Simulation summary

C15 CaIr2 by DFT-PBE → average volume per atom 18.2 Å^3/atom
YReRu2Si2 (Cmmm), -2% uniaxial strain along [100] by DFT-PBE → average volume per atom 16.2 Å^3/atom
AlB7N8 (Pmm2), at 3 GPa by PBE+D3(BJ) → average volume per atom 9.0 Å^3/atom
rutile (titania) by DFT-PBE → average volume per atom 10.7 Å^3/atom; vs observed: volume = 10.38 Å³/atom (diffraction)
ordered AlSb0.5As0.5 (P-4m2) by PET-OMat-S (machine-learned potential) → average volume per atom 26.8 Å^3/atom
Cs6NiCdO2 (P-6m2), (10-10) in-plane biaxial strain of -1% by DFT-PBE → average volume per atom 44.0 Å^3/atom
erniggliite (Tl2As2SnS6) by DFT-PBE → average volume per atom 27.0 Å^3/atom; vs observed: volume = 25.17 Å³/atom (diffraction)
HfZrTiGeO8 (I-4), uniaxial strain ε = +0.75% along [001] by DFT-PBEsol → average volume per atom 10.5 Å^3/atom